DFT results

compound	space group	system	theory	remark	result	experimental value
LaScSe2	R-3m	(11-20)-oriented surface, 7.9 Å thick	HSE06 hybrid DFT	-	work function Φ 2.64 eV	-
Ta	Im-3m	-	LAK	-	average volume per atom 19.0 Å3/atom	volume = 18.01 Å³/atom (diffraction)
In4Ga3AlP8	Pm	Ga_P× (site 6 of 8), 32-atom supercell	r2SCAN meta-GGA	-	average outward relaxation of the first-neighbor shell around the defect 0.086 Å; largest host-atom relaxation distance 0.140 Å	-
LiNbO3-type MgTiO3	R3c	(11-20) surface, 10.1 Å film	DFT (PBEsol)	-	valence band maximum below the vacuum level 7.01 eV	-
SnHgSe2	R3m	nanosheet, 1L nanosheet	HISS	doubtful	valence band maximum below the vacuum level 5.28 eV	-
BaAg2Al2	P4/nmm	Vac_Ag× (4-fold site), 30-atom supercell	HISS	-	density of states within about 0.4 eV of the Fermi energy 0.445 states/eV per atom	-
Li3AlGa2O6	Cm	(010)-oriented surface, 9.2 Å thick	HSE06 hybrid DFT	-	calculated E_gap 3.57 eV	-
CeAgPb	P6_3mc	-	DFT-LDA	-	net magnetization 0.32 Bohr magnetons per atom	-